First-principles data

KSrAs (P-6m2) was studied in hybrid DFT (HSE06), where its magnetic moment per atom equals 0.0 μB per atom.

InPS4 (I-4) was studied in DFT (r2SCAN), where its density ρ equals 3.04 g cm⁻³, its ΔE vs. competing phases equals -7 meV/atom and its E_coh per atom equals 3.43 eV atom⁻¹. Experimentally, it has a density of 3.16 g/cm³ (tetragonal).

Within r2SCAN+rVV10, NiTa2Te5 (Cmcm) is found to have a ΔE_f of -0.4 eV atom⁻¹.

InSn2F5 (P-1) (gap: G0W0, wavelength: 589, thickness: 500) was studied in r2SCAN with independent particles and G0W0's gap, at 589 nm, where its refractive index at 589 nm (for photon energies below the direct gap) equals 1.82 and its birefringence at 589 nm (if below the direct band gap) equals 0.101.

Pt3In (I4/mmm) was studied in DFT (r2SCAN), where its electron-phonon resistivity at 300 K along the direction of highest conductivity equals 13.05 μΩ·cm, its resistivity anisotropy ρ_max/ρ_min equals 1.72, its r2SCAN electron-phonon resistivity at 77 K in the Ziman approximation equals 3.83 μΩ·cm, its temperature coefficient of resistivity (TCR) due to electron-phonon scattering at 300 K, calculated with r2SCAN equals 0.343 % per K, its Drude mean free time of electrons at 300 K from the r2SCAN functional equals 9.5 fs and its r2SCAN plasma frequency equals 5.32 eV.

Ba2B3S6I (R32) was studied in hybrid DFT (HSE06), where its theoretical minimum direct band gap equals 4.06 eV, its theoretical energy gap including spin-orbit interaction equals 3.85 eV, its density ρ equals 2.99 g cm⁻³ and its ΔE vs. competing phases equals 16 meV/atom.

Within DFT (r2SCAN), LiAuF6 (R-3) is found to have a magnetic moment per atom of 0.0 μB per atom.

KAgO (Cmme) was studied in r2SCAN+rVV10, where its density ρ equals 4.65 g cm⁻³, its ΔE vs. competing phases equals 52 meV/atom and its E_coh per atom equals 3.15 eV atom⁻¹. Experimentally, KAgO (tetragonal, I-4) has a density of 4.04 g/cm³ (X-ray density).

elpasolite cesium sodium lanthanum chloride (Fm-3m) was studied in hybrid DFT (HSE06), where its theoretical bandgap energy equals 6.5 eV.

Mg3TiN3F (R3m) was studied in hybrid DFT (HSE06), where its theoretical minimum direct band gap equals 2.80 eV.

Within DFT (r2SCAN), Pd9Al16 (Fm-3m) is found to have a spectral width of the transparent region above the lowest plasmon frequency of 0.00 eV, a hyperbolic bandwidth of 0.00 eV, a C* of 37, a L* value of 90, an a* (+ red, − green) of -8 and a CIELAB b* of 36.

KLiAs2 (C2221) was studied in r2SCAN+rVV10, where its ΔE_f equals -0.6 eV atom⁻¹.

Within r2SCAN+rVV10, Cs3Ge3SbCl12 (R3m) is found to have a magnetic moment per atom of 0.0 μB per atom.

Within DFT (r2SCAN), Dy3WO6(BO3) (P63) is found to have a ΔE_f of -3.4 eV atom⁻¹.

Within DFT (r2SCAN), CsLi3Cl4 (I-4m2) is found to have a density ρ of 2.55 g cm⁻³, a ΔE vs. competing phases of 29 meV/atom and an E_coh per atom of 3.42 eV atom⁻¹.

Within DFT (r2SCAN), Li2O2 (dilithium peroxide) (Immm) is found to have a cell volume per atom of 8 Å³/atom. Experimentally, Li2O2 (P63/mmc) has a volume of 8.47 Å³/atom (diffraction).

Rb2CuVS4 (Fddd) was studied in r2SCAN+rVV10, where its lowest optic-mode frequency ω_opt,min equals 25 cm⁻¹, its ω_max(Γ) with LO–TO splitting equals 498 cm⁻¹ and its frequency ω for in-phase motion of rubidium and its periodic copies equals 78 cm⁻¹.

(HF)3(NF3) (P1) (gap: HSE06) was studied in the Bethe-Salpeter equation (on r2SCAN's bands, from HSE06's gap), where its first optically allowed excitonic transition energy (using the HSE06 bandgap) equals 3.82 eV.

Within DFT (r2SCAN), Li4RhH4 (I4/m) is found to have an electrical resistivity due to phonon scattering at 300 K in the direction of highest conductivity, calculated with r²SCAN of 9.95 μΩ·cm.

Within DFT (r2SCAN), Li5Pt3Sb4 (P-43m) is found to have a density ρ of 7.75 g cm⁻³, an E_coh per atom of 3.53 eV atom⁻¹ and a DOS at the Fermi level of 0.42 per eV per atom.

Within r2SCAN+rVV10, K2CuGaP2 (Pmma) is found to have a magnetic moment per atom of 0.0 μB per atom.

La2Bi3Te3I9 (Cm) was studied in HSE06+D3, where its theoretical bandgap energy equals 2.0 eV.

Within DFT (r2SCAN), Ba3FeN3 (P63/m) is found to have a max. atomic moment of 1.56 Bohr magnetons, a saturation magnetization of 0.00 T and a lowest energy among non-FM spin configurations, referenced to FM of -53 meV per magnetic atom.

Cs2Sn2O3 (P21) was studied in r2SCAN+rVV10, where its density ρ equals 5.21 g cm⁻³, its ΔE vs. competing phases equals 33 meV/atom and its E_coh per atom equals 4.03 eV atom⁻¹. When Cs2Sn2O3 (orthorhombic, Pnma) is measured, the density is 4.84 g/cm³.